Task: estimate the HSE result for the zirconium platinum sulfide Zr3PtS8 [R-3m, no. 166].
Answer: calculated band gap 1.25 eV

Q: What does PBEsol+D3(BJ) give for AlAgSSe [Cc, no. 9] (-0.75% equibiaxial strain in (010))?
A: The harmonic average of the effective mass of holes over crystal directions is 0.491 mₑ.

Experimentally, CaH2 (Pnma) at ambient pressure has a volume of 11.98 Å³/atom (diffraction).
Task: estimate the AM05 result for calcium dihydride [Fm-3m, no. 225] (pressurized to 4.5 GPa).
Answer: atomic volume 12.0 Å³ per atom

Task: estimate the GLLB-SC result for Sr2SnTiO6 [Fm-3m].
Answer: calculated band gap 5.59 eV

Task: estimate the TPSS result for Hf4CN3 [Cmmm] (+1% biaxial strain in the (100) plane).
Answer: mean density of states in a window of roughly ±0.2 eV centred on EF 0.251 states/eV per atom

Task: estimate the GGA-PBEsol result for Zn2SnGeO6 [R3] (+0.75% biaxial strain in the (10-10) plane).
Answer: effective mass of electrons 0.20 mₑ

Q: What does PET-MAD-S 1.6 (machine-learned potential) give for Pt4GeSi3 [Pm, no. 6]?
A: The lowest Γ-point phonon frequency excluding acoustic modes (imaginary reported as negative) is -26.46 cm-1.

Q: What does GGA-PBE give for intermetallic CoPtCu [P3m1, no. 156] (keeping the CoAgCu lattice)?
A: The mean nearest-neighbor separation is 2.627 Å and the Pt-site bond length averaged over the 12 nearest neighbours is 2.708 Å.

Task: estimate the GGA-PBE result for Si2CO6 [C222] (remark: without LO-TO splitting).
Answer: maximum zone-center phonon frequency (no LO-TO splitting) 1234 cm-1

Q: What does GGA-PBEsol give for hexagonal diamond elemental silicon [P6_3/mmc, no. 194] (+1% biaxial strain in (10-10), no Poisson relaxation)?
A: The strain energy is 2.873 meV per atom and the mean in-plane normal stress in the tension-positive convention is 2.262 GPa.

Task: estimate the DFT-LDA result for TiSi2O6 [C222, no. 21] (-2.4% equibiaxial strain in (100)).
Answer: longest O bond length in the first coordination shell 1.779 Å and strain component in the direction normal to (100) 2.473 %

Task: estimate the PET-OMat-S (machine-learned potential) result for Si8C3Ge5 [Pm, no. 6] (pressurized to 8 GPa).
Answer: atomic volume 16.2 Å³ per atom

Q: What does DFT-LDA give for the hafnium tantalum niobium carbide HfTa2Nb2C5 [Imm2, no. 44] (remark: doubtful: it includes the strain energy of another functional's geometry)?
A: The enthalpy of formation is -0.73 eV per atom.

Measurements on unstrained GaN (zincblende, F-43m) find a band gap of 3.27 eV (direct).
Task: estimate the HSE06@PBE result for cubic gallium mononitride (+1.5% biaxial strain in (001), no Poisson relaxation).
Answer: calculated lowest direct bandgap 2.477 eV

Experimentally, unstrained CoRh2O4 (cubic spinel, Fd-3m) has an ordered moment of 3.11 μB (for Co, 4 K, neutron powder diffraction).
Q: What does mBJ give for spinel cobalt rhodium oxide (-2% equibiaxial strain in (001))?
A: The highest spin moment of any atom is 2.737 Bohr magnetons.

Q: What does r2SCAN+D4 give for Al4TeSeS2 [P3m1, no. 156]?
A: The effective mass of electrons is 0.50 mₑ.

Task: estimate the MACE-MPA-0 (machine-learned potential) result for PSN [Pmm2, no. 25].
Answer: atomic volume 14.5 Å³ per atom

Task: estimate the optB88-vdW result for Mg2LiSc3In2 [P-4m2].
Answer: Fermi-level density of states 0.816 states/eV per atom

Q: What does HSE06@PBE give for the tungsten molybdenum oxide WMoO6 [Cmm2, no. 35] (pressurized to 9 GPa)?
A: The calculated lowest direct bandgap is 2.602 eV.

Task: estimate the GGA-PBEsol result for Cd3P2 [P-3m1].
Answer: lowest Γ-point phonon frequency excluding acoustic modes (imaginary reported as negative) 70.13 cm-1

Q: What does PBE+D3(BJ) give for I-aurous bromide [I4_1/amd, no. 141] (+2% biaxial strain in (110), no Poisson relaxation)?
A: The calculated lowest direct bandgap is 1.952 eV.

Q: What does GGA-PBE give for ZrGe2SiO8 [Pmmm]?
A: The atomic volume is 10.3 Å³ per atom.

Task: estimate the GGA-PBEsol result for HfZr3O8 [P-4m2] (+5.4% shear strain between [110] and [001]) (remark: doubtful).
Answer: harmonic average of the effective mass of holes over crystal directions 1.454 mₑ

Measurements on CdSe (P63mc) find a bulk modulus of 55 GPa.
Task: estimate the GGA-PBEsol result for zinc-blende cadmium(II) selenide [F-43m, no. 216].
Answer: B0 52 GPa